compound; symmetry; system; method; remark; result; experiment
L21 SnNiCu2; -; -; rev-vdW-DF2; -; energy of formation 0.04 eV per atom; SnNiCu2 (alloy, Fm-3m): formation enthalpy = -0.1461 eV/atom (298 K, tin solution drop calorimetry)
nickel phosphorus trisulfide; No. 12; -; HSE; -; "lattice constant a 5.850 Å; lattice constant b 10.132 Å; lattice constant c 7.516 Å; cell angle β 105.92 degrees"; a = 5.812 Å (on the paper's own axes)
MoB-type tungsten monoboride; -; -; r2SCAN+D4; -; bulk modulus 369 GPa; bulk modulus = 381 GPa (powder, radial X-ray diffraction in a diamond anvil cell to 36 GPa)
europium hexaboride; No. 221; -; HSE; -; net moment 1.00 μB per atom; net moment = 1 μB/atom
gadolinium orthoferrite; No. 62; -; BLYP; of the electrons alone, at long wavelengths; "refractive index 3.43; birefringence 0.165"; -
tetrahydroxydiboron; No. 14; -; GGA-PBEsol; -; energy of formation -1.43 eV per atom; H4B2O4 (phase not stated): formation enthalpy = -335.6 kcal/mol (single crystal, 298 K, reaction calorimetry)
barium tantalum oxide Ba5Ta4O15; No. 164; geometry optimized with r2SCAN; HISS; -; computed band gap 5.20 eV; band gap = 3.98 eV (powder, UV-vis diffuse reflectance)
γ-CsPbI3; Pnma; -; AM05; -; computed band gap 1.69 eV; -
silicon tetraiodide; No. 205; -; HSE; -; energy of formation -0.46 eV per atom; formation enthalpy = -189.5 kJ/mol (298 K)
KOs2O6; Fd-3m; -; vdW-DF3-opt2; -; lattice constant a 10.128 Å; a = 10.099 Å (β-pyrochlore)
Ni2P; P-62m; -; revTPSS; -; "lattice constant a 5.796 Å; lattice constant c 3.306 Å"; a = 5.85, c = 3.37 Å (Fe2P type)
rhombohedral perovskite cesium germanium iodide; -; after r2SCAN+rVV10 structural relaxation; G0W0@r2SCAN, plus r2SCAN's shift by spin-orbit coupling; -; computed band gap 1.33 eV; band gap = 1.6 eV
cementite (Fe3C); Pnma; -; GGA-PBE; -; spin moment of Fe 1.86 μB; -
Heusler GaTiNi2; No. 225; -; LAK; -; energy of formation -0.48 eV per atom; formation enthalpy = -170 kJ/mol (give or take 0.023, by high-temperature direct reaction calorimetry)
wolframite-type MgWO4; P2/c; -; r2SCAN+rVV10; -; "isotropic shear modulus 70.6 GPa; isotropic Young's modulus 184 GPa; isotropic Poisson's ratio 0.302; elastic constant C11 237 GPa; elastic constant C12 108 GPa; elastic constant C13 108 GPa"; -
zabuyelite (lithium carbonate); -; -; r2SCAN+D4; -; computed band gap 5.83 eV; optical gap = 7.5 eV (roughly, between 7.1 and 7.6 eV by the onset's assumed shape, at 295 K, by reflection electron energy loss spectroscopy)
hexagonal close-packed thulium; -; -; GGA-PBEsol; -; bulk modulus 48 GPa; bulk modulus = 45 GPa (293 K, adiabatic)
platinum telluride PtTe; No. 166; -; RPBE; -; volume 25.2 Å³ per atom; volume = 22.65 Å³/atom (diffraction)
orthorhombic iodine; -; -; GGA-PBEsol; of the electrons alone, at long wavelengths; "refractive index 4.10; birefringence 3.78"; refractive index = 3.34 (at 1800 nm)
Hf2Au; I4/mmm; -; PET-OMat (a learned potential that was trained on PBE), at its own relaxed structure and not DFT's; -; volume 20.6 Å³ per atom; volume = 20.19 Å³/atom (diffraction)
rock-salt thulium arsenide; -; -; GGA-PBE; -; volume 23.6 Å³ per atom; volume = 23.28 Å³/atom (diffraction)
calcium fluoride; No. 225; geometry optimized with r2SCAN; GGA-PBEsol; on the structure from r²SCAN; electronic permittivity 2.32; electronic permittivity = 2.05
Nd3Te4; I-43d; -; r2SCAN0; -; energy of formation -1.85 eV per atom; -
α-tin monosulfide; No. 62; -; r2SCAN0; -; energy of formation -0.46 eV per atom; formation enthalpy = -100 kJ/mol (298 K)